Simulation summary

TcZn15Sn16As24N8 (010) (space group No. 1)
functional: r2SCAN
E$_{surf}$: 0.7 J/m²

ZnTeO4 (space group Cmmm)
functional: r2SCAN
elongation of the Wulff shape: 1.03
flatness of the Wulff construction: 4.08
Wulff area fraction of the main facet family: 66 %
area-weighted mean surface energy from the Wulff construction: 0.562 J/m²
formation energy of a 5-nanometer particle: -1.159 eV/atom
Wadell sphericity of the Wulff polyhedron: 0.67

ZnGaAsS (space group R3m), Cr on Ga's site
functional: the study of a defect (r2SCAN, against HSE06's band edges)
defect formation energy (DFE) with E$_{F}$ at the center of the band gap, under defect-favoring growth conditions: 1.08 eV

LaGaAl3 (space group I4mm)
functional: r2SCAN
shear modulus μ: 34 GPa
Young's modulus E: 90 GPa

Sr2Pd2In (space group C2/c), (11-1) surface
functional: r2SCAN
E$_{surf}$: 0.8 J/m²

YAg3Te3 (space group R-3)
functional: r2SCAN+rVV10
ΔH$_{f}$: -0.6 eV/atom

orthorhombic SrSc$_{2}$O$_{4}$ (space group Pnma), (100) slab
functional: PBEsol
E$_{surf}$: 1.1 J/m²

Sc2C (space group P-3m1), (01-13) surface
functional: r2SCAN+rVV10
E$_{surf}$: 1.4 J/m²

cubic Ba$_{2}$Sr$_{6}$Ni (space group Fm$\bar{3}$m)
functional: r2SCAN
elongation of the Wulff shape: 1
flatness of the Wulff construction: 1
area-weighted mean surface energy from the Wulff construction: 0.325 J/m²
formation energy of a 5-nanometer particle: 0.143 eV/atom
Wadell sphericity of the Wulff polyhedron: 0.93

cubic InAl$_{3}$P$_{4}$ (space group P$\bar{4}$3m)
functional: r2SCANh
ΔH$_{f}$: -0.7 eV/atom

tetragonal ZnAl$_{2}$GeN$_{4}$ (space group I$\bar{4}$2m)
functional: HSE06
calculated minimum direct band gap: 4.20 eV

monoclinic Cu$_{2}$CdGeTe$_{2}$S$_{2}$ (space group C2), Zn$_\text{i}$ defect
functional: the study of a defect (r2SCAN, against HSE06's band edges)
defect formation energy (DFE) with E$_{F}$ at the center of the band gap, under defect-favoring growth conditions: 2.40 eV
interstitial formation energy at mid-gap (elemental reference): 1.15 eV

Sr23CaSn4O32 (space group Cmmm)
functional: r2SCANh
calculated SOC-corrected band gap: 3.75 eV
ρ$_{calc}$: 4.92 g/cc
ΔE vs. competing phases: 35 meV atom⁻¹

monoclinic Ca$_{3}$MoO$_{6}$ (space group P2$_{1}$/c), ion: H, by: interstitial, directions: 1
functional: r2SCAN (on a learned potential's structures, which DFT didn't relax again where its forces were small, with any size correction from that potential's own relaxations)
hydrogen interstitial migration energy along the most favorable pathway: 0.6 eV

monoclinic PdSe$_{2}$O$_{5}$ (space group C2/c)
functional: HSE06+D3
V/N: 14 Å3/atom
lab value: volume 14.49 Å³/atom (193 K, diffraction)

SmCuCd (space group P-62m), (21-31) surface
functional: r2SCAN
E$_{surf}$: 1.2 J/m²

hexagonal BaMg$_{6}$Zn$_{4}$ (space group P$\bar{6}$m2), (10$\bar{1}$0) slab
functional: r2SCAN
E$_{surf}$: 0.7 J/m²

HfTi3N4 (space group Pm-3m), interstitial B
functional: r2SCAN
B binding energy (one added atom): -4.80 eV
volume occupied by a single inserted B atom: 9.8 Å³
Δμ$_{tot}$ of the cell upon incorporation of a single B atom: 0.00 μB

orthorhombic K$_{2}$GeAs$_{2}$ (space group Ibam)
functional: r2SCAN
ρ$_{calc}$: 3.23 g/cc
ΔE vs. competing phases: -30 meV atom⁻¹
cohesive energy per atom: 2.78 eV/atom

triclinic LaY$_{7}$Cr$_{8}$Te$_{8}$O$_{48}$ (space group P$\bar{1}$)
functional: r2SCAN+U
maximum on-site magnetic moment: 2.42 μB
magnetic polarization J: 0.00 T
energy of the lowest non-ferromagnetic order relative to the ferromagnetic state: -5 meV per magnetic atom

Pb$_{2}$Ir$_{2}$O$_{7}$ pyrochlore
functional: r2SCAN
shear modulus μ: 105 GPa
Young's modulus E: 263 GPa

alpha-AgSbS2 (space group C2/c)
functional: r2SCAN+rVV10
remark: no self-trapped carrier was found
STH binding energy: 0.00 eV

Ge2P2S6 (space group R-3), (0001) surface
functional: band alignment in G0W0 (on r2SCAN's bands)
G₀W₀ ionisation potential (IP): 6.52 eV
one-shot GW electron affinity at the most stable facet: 4.27 eV

tetragonal Sc$_{2}$FeIr$_{5}$B$_{2}$ (space group P4/mbm), (310) slab
functional: r2SCAN
E$_{surf}$: 2.6 J/m²